DFT results

When ordered Cd0.5Zn0.5O (space group P3m1) (+2.25% biaxial strain in the (0001) plane) is calculated with PW91 (remark: doubtful: the gap is so narrow that the bands may be crossed or inverted), the calculated smallest direct gap is 0.092 eV. We ran PBE0@PBE on fluorite-type SiO2 and found that its calculated smallest direct gap is 4.349 eV. Measurements on SiO2 (P42/mnm) find an optical gap of 8.75 eV (single crystal, 290 K, optical absorption threshold). We ran DFT-PBEsol on corundum (Al2O3) (at 15 GPa) and found that its calculated smallest direct gap is 6.706 eV. Experiment gives Al2O3 (sapphire, R-3c) at ambient pressure a band gap of 9.0 eV (300 K). We ran vdW-DF-cx on ZnSiN2 (space group P3m1) (+1.5% biaxial strain in the (0001) plane) and found that its calculated smallest direct gap is 0.587 eV. We ran DFT-PBEsol on PbLa2HfO6 (space group P21/c) and found that its calculated smallest direct gap is 2.718 eV. When PbGe2SiO8 (space group Cmmm) (on the lattice of SnGe2SiO8) is calculated with WC, the calculated smallest direct gap is 1.217 eV. We ran hybrid DFT (HSE06) on pyrophanite (MnTiO3) (space group R-3) (-3% biaxial strain in the (0001) plane) and found that its calculated smallest direct gap is 2.935 eV and its largest spin moment on one atom is 4.460 μB. Measurements on unstrained MnTiO3 (I, R-3) find an ordered moment of 4.55 μB (for Mn, neutron diffraction). We ran DFT-PBEsol on Ag2TaSbO6 (space group R-3) and found that its calculated smallest direct gap is 1.606 eV. We ran DFT-PBEsol on Ag2O3 (space group Fdd2) (-1% uniaxial strain along [001]) and found that its calculated smallest direct gap is 0.600 eV. When MnSbO3 (space group C2/c) (spins alternating (100) planes) is calculated with DFT-PBE, the calculated smallest direct gap is 0.617 eV. We ran HSE06@PBE on LaLuAl2O6 (space group R32) and found that its calculated smallest direct gap is 7.103 eV. When B1 RbBr is calculated with GW (G0W0@PBEsol), the calculated smallest direct gap is 6.822 eV. Measurements on it find a band gap of 7.7 eV (single crystal). We ran HSE06@PBE on Zn6MoWN8 (space group Pm) (+0.5% biaxial strain in the (010) plane) and found that its calculated smallest direct gap is 3.955 eV. We ran PBE0 on ordered AlP0.5As0.5 (space group P3m1) and found that its calculated smallest direct gap is 3.316 eV. When LiGaGe-type LiZnSb is calculated with GW (G0W0@PBE), the calculated smallest direct gap is 0.769 eV. When zincblende Si0.5Ge0.5 is calculated with HSE06@PBE, the calculated smallest direct gap is 2.142 eV.